Simulation summary

r2SCAN+rVV10 predicts that TaNbPdS6 (space group Cm, #8) has a volume of 19 Å^3/atom.

r2SCAN predicts that palmierite-type Ba3Nb2O8 (-1% (0001) biaxial strain) has a volume of 17 Å^3/atom. As measured, unstrained Ba3Nb2O8 (R-3m) has a volume of 17.29 Å³/atom (diffraction).

PET-OMat-S (machine-learned potential) predicts that CsSrH3 (space group Pm-3m, #221) (+1% strain applied along the [001] axis) has a volume of 24 Å^3/atom.

r2SCAN gives Ta4SnC2As (space group P-6m2, #187) a volume of 15 Å^3/atom.